{"compound": "Rh2TiSn", "space_group": "I4/mmm", "method": "vdW-DF3-opt2", "volume [Å³ per atom]": 16}
{"compound": "β-FeSe", "space_group": "P4/nmm", "method": "rev-vdW-DF2", "longitudinal speed of sound [km/s]": 3.22, "transverse speed of sound [km/s]": 1.98, "Debye temperature [K]": 229, "measured": "Debye temperature = 223 K (in the orthorhombic phase below about 90 K, from the low-temperature heat capacity, on a single crystal)"}
{"compound": "LiAlO2", "space_group": "P41212", "method": "HSE06+D3", "volume [Å³ per atom]": 10, "measured": "volume = 10.52 Å³/atom (diffraction)"}
{"compound": "γ-AgI", "system": "cell and ions relaxed in r2SCAN+rVV10", "method": "DFT (r2SCAN)", "remark": "of the electrons alone, at long wavelengths", "refractive index": 2.17, "birefringence": 0.000, "measured": "refractive index = 2.22 (sphalerite, at 589 nm); AgI (iodyrite, P63mc): size of the birefringence = 0.01 (single crystal, at 589 nm)"}